DFT results

| Formula | Space group | Case | Method | Theoretical band gap [eV] | experiment |
|---|---|---|---|---|---|
| Mg5ZnO6 (100) surface | No. 12 | 6.3 Å thick | RPBE | 3.38 | - |
| Nb2WMo2 | C2/m | (110) surface, 8.5 Å film | PBE | 0.00 | - |
| ordered Ga0.5Al1.5O3 | No. 146 | - | SCAN | 5.57 | Ga0.5Al1.5O3 (alloy, R-3c): band gap = 7.88 eV (film, XPS energy-loss onset) |
| lithium telluride (Li2Te) | - | thin (111)-oriented layer, ~11 Å thick, outermost Li replaced by Cu | HSE03 | 1.84 | - |